{"compound": "NaCl-type magnesium telluride", "method": "PET-OMAD-S+D3(BJ) (machine-learned potential)", "V/N [Å³ per atom]": 24.5, "experiment": "MgTe (P63mc): volume 32.42 Å³/atom (diffraction)"}
{"compound": "TaAu3", "space_group": "Pmmn", "method": "DFT (PBEsol)", "V/N [Å³ per atom]": 16.9}
{"compound": "Al2 Ga1 Sb3", "space_group": "Pmn21", "method": "DFT (PBEsol)", "V/N [Å³ per atom]": 29.0}
{"compound": "Nb3Ru", "space_group": "P4/mmm", "method": "PET-OMAD-S (machine-learned potential)", "V/N [Å³ per atom]": 16.4}
{"compound": "C1 N1 Nb4 V2", "space_group": "P-3m1", "method": "r2SCAN meta-GGA", "V/N [Å³ per atom]": 14.3}
{"compound": "Al5 Cu1 Ti4", "space_group": "P-6m2", "method": "MS-PBEl", "V/N [Å³ per atom]": 16.1}
{"compound": "Al2 Rh1 Ru1", "space_group": "Fm-3m", "method": "r²SCAN+rVV10", "V/N [Å³ per atom]": 13.1}
{"compound": "Ba3 Cu6 Mg2 Zn1", "space_group": "C2/m", "method": "r2SCAN meta-GGA", "V/N [Å³ per atom]": 24.0}
{"compound": "ordered Sc0.5Ga0.5N", "space_group": "Cm", "system": "+2% uniaxial strain along [010]", "method": "HSE06 hybrid DFT", "V/N [Å³ per atom]": 12.5}
{"compound": "Hf6NiGe2", "space_group": "P-62m", "method": "r2SCAN meta-GGA", "V/N [Å³ per atom]": 18.9}
{"compound": "ordered In0.75Ga0.25P", "space_group": "P-43m", "method": "BEEF-vdW", "V/N [Å³ per atom]": 25.2}
{"compound": "Al2 Co3 Ta1", "space_group": "P4/mmm", "method": "PET-OMat-S (machine-learned potential)", "V/N [Å³ per atom]": 12.4}